Simulation summary

When a (110)-oriented AuCsTe<sub>3</sub>U surface (space group Cmcm, #63) (thickness t = 8.4 Å) is calculated with DFT (LDA), the theoretical E<sub>g</sub> is 0.00 eV.
We ran DFT (PBEsol) on a (11-20)-oriented Ga<sub>4</sub>MgYb surface (space group P-6m2, #187) (thickness t = 8.7 Å) and found that its theoretical E<sub>g</sub> is 0.00 eV.
We ran hybrid DFT (HSE06) on the (100) surface of SrO2 (space group Immm) (10.5 Å film) and found that its theoretical E<sub>g</sub> is 3.31 eV.
When bulk Mn (P4132) is measured, the band gap is 0 eV (a metal, no gap). We ran hybrid DFT (HSE06) on a (0001)-oriented Mn surface (space group R-3m, #166) (thickness t = 9.9 Å) and found that its theoretical E<sub>g</sub> is 0.00 eV.
We ran hybrid DFT (HSE06) on a (110)-oriented Ga<sub>2</sub>LaY surface (space group P4/mmm, #123) (thickness t = 5.1 Å) and found that its theoretical E<sub>g</sub> is 0.00 eV.
We ran hybrid DFT (HSE06) on a (010)-oriented CuP<sub>4</sub> surface (space group P2<sub>1</sub>/c, #14) (thickness t = 9.7 Å) and found that its theoretical E<sub>g</sub> is 0.00 eV.
We ran DFT (r2SCAN) on CoHfMoTi (space group F-43m, #216) and found that its theoretical E<sub>g</sub> is 0.00 eV.
Measurements on NbO4Y (C2/c) find an optical gap of 4.4 eV (at an unstated temperature, from Tauc plots of transmittance, on a single crystal). We ran hybrid DFT (HSE06) on NbO<sub>4</sub>Y (space group P2/c, #13) and found that its theoretical E<sub>g</sub> is 4.96 eV.
When a (001)-oriented Al<sub>12</sub>Re surface (space group Im-3, #204) (thickness t = 11.2 Å) is calculated with hybrid DFT (HSE06), the theoretical E<sub>g</sub> is 0.00 eV.
When a (100)-oriented FeS<sub>2</sub>Tl surface (space group C2/m, #12) (thickness t = 15.1 Å) is calculated with hybrid DFT (HSE06) (remark: not the ground state; doubtful), the theoretical E<sub>g</sub> is 0.00 eV.
We ran hybrid DFT (HSE06) on Cu<sub>4</sub>GeLa<sub>2</sub>P<sub>3</sub> (space group P-4m2, #115) and found that its theoretical E<sub>g</sub> is 0.00 eV.
When BaCdCr<sub>2</sub>O<sub>8</sub> (space group I-4m2, #119) is calculated with hybrid DFT (HSE06), the theoretical E<sub>g</sub> is 3.62 eV.
We ran hybrid DFT (HSE06) on Hf2ZrMo3N6 (space group P-62m) and found that its theoretical E<sub>g</sub> is 0.00 eV.
We ran vdW-DF on a (001)-oriented Au<sub>8</sub>InSn<sub>2</sub> surface (space group C2/m, #12) (thickness t = 12.9 Å) and found that its theoretical E<sub>g</sub> is 0.00 eV.
When RhSn<sub>2</sub>SrZn (space group P4/nmm, #129) is calculated with OFR2, the theoretical E<sub>g</sub> is 0.00 eV.
We ran SOGGA11 on CaMgMo<sub>2</sub>O<sub>12</sub>Te<sub>2</sub> (space group P-4, #81) and found that its theoretical E<sub>g</sub> is 3.20 eV.
When Ge<sub>2</sub>Te (space group P2<sub>1</sub>/m, #11) is calculated with HSE12s+SOC, the theoretical E<sub>g</sub> is 0.00 eV.
When La4H3F9 (space group Cm) is calculated with hybrid DFT (HSE06), the theoretical E<sub>g</sub> is 5.95 eV.
We ran hybrid DFT (HSE06) on a (11-20)-oriented ordered In<sub>0.4</sub>Al<sub>0.6</sub>P<sub>0.6</sub>Sb<sub>0.4</sub> surface (space group R3m, #160) (thickness t = 6.2 Å) and found that its theoretical E<sub>g</sub> is 0.78 eV.
When InAl3P2Sb2 (space group C2) is calculated with DFT (PBEsol), the theoretical E<sub>g</sub> is 1.09 eV.
We ran DFT (LDA) on a (100)-oriented film of As<sub>2</sub>Cu<sub>2</sub>Sr (thickness ≈ 11 Å, indices referred to the ordered cell) and found that its theoretical E<sub>g</sub> is 0.00 eV.
We ran hybrid DFT (HSE06) on a (010)-oriented As<sub>2</sub>Ni<sub>5</sub> surface (space group Ibam, #72) (thickness t = 11.2 Å) and found that its theoretical E<sub>g</sub> is 0.00 eV.
When La<sub>2</sub>MgO<sub>4</sub> (space group Cmce, #64) is calculated with hybrid DFT (HSE06), the theoretical E<sub>g</sub> is 4.85 eV.
We ran hybrid DFT (HSE06) on a (11-20)-oriented AlC<sub>2</sub>Nb<sub>4</sub>Si surface (space group P-6m2, #187) (thickness t = 6.3 Å) and found that its theoretical E<sub>g</sub> is 0.00 eV.